First-principles data

Crystal	Space group	Functional	Volume [Å³/atom]	lab value
ordered SrHf0.5Zr0.5O3	P4/mmm, No. 123	DFT (PBE)	14.4	-
TiIrSi2	P21/m	DFT (PBE)	14.4	-
ordered LiAl0.5In0.5Se2	I-4, No. 82	PET-OMAD-S (machine-learned potential)	24.3	-
Ge1 Hf2 N2 O3	Cmc21, No. 36	r2SCAN+rVV10	13.1	-
SnGe	P63mc	DFT (PBEsol)	28.5	-
titanium orthosilicate	Cmmm, No. 65	DFT (r2SCAN)	9.1	-
N2 Na1 Sb1	I-42d, No. 122	DFT (LDA)	14.7	-
gray antimony (Sb)	-	DFT (PBE)	31.9	volume = 29.99 Å³/atom (78 K, diffraction)
WSSe	R3m	PBE+D3(BJ)	18.5	-
SnSi2CGe2	P3m1	DFT (r2SCAN)	19.5	-
6R-calcium disilicide	-	DFT (PBEsol)	21.3	CaSi2 (P-3m1): volume = 22.25 Å³/atom (diffraction)
ordered Hf0.5Zr0.5C	P4/mmm, No. 123	SevenNet-0 (machine-learned potential)	12.9	-
Cd3 Ge1 In2 O8	Cm, No. 8	DFT (LDA)	13.1	-
Mo1 S16 Ti6 Zr1	Immm, No. 71	PET-OMat-S (machine-learned potential)	20.1	-
FeNiB2	Pmn21	MACE-MPA-0 (machine-learned potential)	7.9	-
Sb2STe2	R3m	PBE+D3(BJ)	28.4	-
LaCuO3	R-3c	MACE-MPA-0 (machine-learned potential)	11.8	volume = 11.54 Å³/atom (diffraction)
PbSi3C2Ge2	Cmm2	PET-MAD-S 1.6 (machine-learned potential)	17.0	-
ordered MgSi0.5Ge0.5N2	Pc, No. 7	PET-OMat-S (machine-learned potential)	11.5	-
chalcopyrite CGSe	I-42d, No. 122	PET-OMat-S (machine-learned potential)	22.6	volume = 21.76 Å³/atom (293 K, diffraction)
C2 Li4 N3 P1	Amm2, No. 38	vdW-DF-cx	15.2	-
Co3 Ge2 Si1 Ti3	P-6, No. 174	DFT (PBE)	13.5	-
ordered InAs0.5P0.5	P3m1, No. 156	GFN1-xTB (tight binding)	27.3	-
Ag1 Au1 Cu2 Sn2	I4mm, No. 107	DFT (PBEsol)	17.7	-
In3PAsSb	P1	DFT (PBE)	30.6	-
CuInTe2	C2/m	DFT (PBE)	25.2	CuInTe2 (I-42d): volume = 29.33 Å³/atom (diffraction)
Al2 Cu1 Ru1	Cmme, No. 67	DFT (PBE)	13.5	-
Hf1 O4 V1	Pmc21, No. 26	MACE-MPA-0 (machine-learned potential)	18.9	-
gallium(III) antimonide	-	DFT (PBEsol)	28.5	-
ordered Hf0.5Zr0.5WSi2	Pm, No. 6	DFT (PBEsol)	15.5	-
O5 P1 Ta1	P4/nmm, No. 129	PW91	12.1	O5 P1 Ta1 (P21/c): volume = 14.08 Å³/atom (diffraction)
ordered Sn0.5Ge0.5Se	Cmc21, No. 36	DFT (PBE)	26.5	-